Measurements on Ba2ZrTiO6 (alloy, Pm-3m) find a band gap of 3.3 eV (diffuse reflectance). At the RPBE level, Ba2ZrTiO6 in P4/mmm shows a computed energy band gap of 1.8 eV.